trigonal NbSnCoO$_6$ in P$\bar{3}$1m, trigonal by r²SCAN+U+rVV10 -> ρ 6.41 g cm⁻³, energy above the lowest-energy combination of other phases 127 meV atom⁻¹
orthorhombic FeLi$_2$F$_4$ in Cmmm, orthorhombic by r²SCAN+U -> ρ 2.38 g cm⁻³, energy above the lowest-energy combination of other phases 213 meV atom⁻¹
La3Ir3O11 in Pn-3 by DFT-r2SCAN -> calculated E$_g$ 0.00 eV; vs experiment: band gap = 0.06 eV (onset of infrared optical conductivity below about 50 K)
rhombohedral Ga$_6$Mn$_2$P in R$\bar{3}$m, rhombohedral by DFT-r2SCAN -> largest site-resolved magnetic moment 1.69 Bohr magnetons, spontaneous magnetization 0.00 T, abs((N_↑ − N_↓)/(N_↑ + N_↓)) at E$_F$ 0.00 %, E(lowest non-FM order) − E(FM) -127 meV per magnetic atom
Zr7B3 in R-3m by DFT-r2SCAN -> formation enthalpy -0.30 eV per atom
Sr2ZnCoO4 in P21/m by r²SCAN+U -> ρ 5.49 g cm⁻³, energy above the lowest-energy combination of other phases -1 meV atom⁻¹
orthorhombic CuF$_2$·2H$_2$O in Pna2$_1$, orthorhombic by DFT-r2SCAN -> cell volume per atom 8.2 Å3/atom
orthorhombic CoCrErSi$_2$(310) surface in Cmme, orthorhombic by DFT-r2SCAN -> vacuum work function 3.97 eV
monoclinic Cu$_2$WScC in C2/m, monoclinic by DFT-r2SCAN -> cell volume per atom 13.1 Å3/atom
triclinic AlSrO$_2$F in P1, triclinic by DFT-r2SCAN -> cell volume per atom 14.3 Å3/atom
monoclinic Mo$_3$AlN$_5$ in C2/m, monoclinic by DFT-r2SCAN -> largest site-resolved magnetic moment 0.72 Bohr magnetons, spontaneous magnetization 0.00 T, abs((N_↑ − N_↓)/(N_↑ + N_↓)) at E$_F$ 0.00 %, E(lowest non-FM order) − E(FM) -50.8 meV per magnetic atom
CuZnGaS3 in P21, (100) surface by DFT-r2SCAN -> specific surface energy 0.43 J/m^2
monoclinic RuScAu$_2$O$_6$ in P2/m, monoclinic by DFT-r2SCAN -> cell volume per atom 12.9 Å3/atom
trigonal SiP$_2$ON$_4$ in P$\bar{3}$, trigonal, ISPIN = 1 by r²SCAN+rVV10 -> formation enthalpy -0.93 eV per atom
orthorhombic BiCoGaO$_6$ in Pnma, orthorhombic by r²SCAN+U+rVV10 -> cell volume per atom 11.7 Å3/atom
hexagonal BeTaB in P$\bar{6}$2m, hexagonal by DFT-r2SCAN -> formation enthalpy -0.43 eV per atom